{"formula": "MnFeNi₆", "sg": "No. 123", "case": "+0.8% (001) biaxial strain", "xc": "PBE", "strain normal to the (001) plane [%]": -0.886}
{"formula": "LiAg₃", "sg": "No. 139", "case": "+0.5% (001) biaxial strain", "xc": "PBE", "density of states within about 0.2 eV of the Fermi level [states/eV per atom]": 0.290, "mean Fermi velocity [10⁵ m/s]": 10.85, "energy relative to the unstrained cell [meV/atom]": 0.215, "mean in-plane stress, positive in tension [GPa]": 0.283}
{"formula": "InVO₂S₂", "sg": "No. 65", "xc": "LAK", "remark": "doubtful: it includes the strain energy of another functional's geometry", "formation energy [eV per atom]": -1.40}
{"formula": "HfWO5", "sg": "Pmn21", "case": "+2% biaxial strain in the (100) plane", "xc": "r2SCAN", "remark": "doubtful", "energy relative to the unstrained cell [meV/atom]": 11.20}
{"formula": "RuPtNiSi₆", "sg": "No. 156", "xc": "PET-OMat-S (machine-learned potential)", "shear modulus (Hill average) [GPa]": 32.36, "Young's modulus (Hill average) [GPa]": 90.45, "elastic constant C11 [GPa]": 188.2, "elastic constant C12 [GPa]": 116.6, "elastic constant C13 [GPa]": 129.2, "elastic constant C33 [GPa]": 200.2}
{"formula": "Fe₅Co₄Ni", "sg": "No. 123", "xc": "EAM (force field)", "volume [Å³ per atom]": 11.4}
{"formula": "CaBaZr₂O₆", "sg": "No. 99", "xc": "PBE", "calculated smallest direct gap [eV]": 3.343}
{"formula": "CuZnS₂", "sg": "No. 156", "case": "+3% (0001) biaxial strain", "xc": "PBEsol", "calculated band gap [eV]": 0.00}
{"formula": "VHfSSe₃", "sg": "No. 156", "case": "+2% uniaxial strain parallel to [11-20]", "xc": "RPBE", "calculated band gap [eV]": 0.00}
{"formula": "1T-rhodium ditelluride", "case": "-1.2% (0001) biaxial strain", "xc": "PBEsol", "lowest optical phonon at the zone centre (negative if imaginary) [cm⁻¹]": 121.1}
{"formula": "zinc-blende gallium monoarsenide", "case": "-4.5% uniaxial strain parallel to [111]", "xc": "bond-order (force field)", "energy relative to the unstrained cell [meV/atom]": 17.26, "uniaxial stress, positive in tension [GPa]": -5.312}
{"formula": "rutile (titanium(IV) oxide)", "experiment": "volume 10.41 Å³/atom (diffraction)", "xc": "PBE", "volume [Å³ per atom]": 10.6}
{"formula": "SnWO5", "sg": "I4mm", "xc": "PW91", "electron effective mass [electron masses]": 0.82}
{"formula": "Al₄NPAs₂", "sg": "No. 160", "xc": "PET-OMat-S (machine-learned potential)", "lowest optical phonon at the zone centre (negative if imaginary) [cm⁻¹]": 56.24}
{"formula": "In₆As₅Sb", "sg": "No. 6", "xc": "PBE", "volume [Å³ per atom]": 30.7}
{"formula": "B2 lithium fluoride", "experiment": "LiF (Fm-3m): volume 8.17 Å³/atom (diffraction)", "xc": "SevenNet-0 (machine-learned potential)", "volume [Å³ per atom]": 8.4}
{"formula": "In4P3As", "sg": "R-3m", "case": "-2.4% biaxial strain in the (10-10) plane", "xc": "PBEsol", "lattice constant a [Å]": 3.936, "lattice constant c [Å]": 37.35, "density [g/cm³]": 6.388, "mean distance to the nearest neighbour [Å]": 2.705, "shortest distance from P to its first shell of neighbours [Å]": 2.690, "longest distance from P to its first shell of neighbours [Å]": 2.788}
{"formula": "double perovskite Ca₂FeMoO₆", "case": "-1.5% (010) biaxial strain", "experiment": "unstrained Ca2FeMoO6 (P21/c): volume 11.52 Å³/atom (diffraction)", "xc": "PBEsol", "remark": "doubtful", "volume [Å³ per atom]": 10.5}
{"formula": "Pb₅Se₃Te₂", "sg": "No. 12", "case": "+1% (001) biaxial strain", "xc": "PET-MAD-S 1.6 (machine-learned potential)", "energy relative to the unstrained cell [meV/atom]": 1.474, "mean in-plane stress, positive in tension [GPa]": 0.735}
{"formula": "RbFeTe2", "sg": "C2/c", "case": "on the lattice of KFeTe2", "xc": "PBE", "largest spin moment on one atom [μB]": 2.860}
{"formula": "MoSb₂", "sg": "No. 58", "xc": "PBEsol", "lattice constant a [Å]": 6.290, "lattice constant b [Å]": 6.869, "lattice constant c [Å]": 3.168, "density [g/cm³]": 8.238, "mean distance to the nearest neighbour [Å]": 2.692, "shortest distance from Sb to its first shell of neighbours [Å]": 2.692}
{"formula": "PtFeSn2O6", "sg": "Cmmm", "xc": "r2SCAN", "largest spin moment on one atom [μB]": 3.690}
{"formula": "MnFe2Ni3", "sg": "P4/mmm", "case": "+1.6% biaxial strain in the (001) plane, other dimensions held", "xc": "PET-OMat-S (machine-learned potential)", "energy relative to the unstrained cell [meV/atom]": 4.394, "mean in-plane stress, positive in tension [GPa]": 3.405}
{"formula": "HfTaTi₂Si₄", "sg": "No. 25", "case": "P = 3 GPa", "xc": "PBE", "volume [Å³ per atom]": 15.4}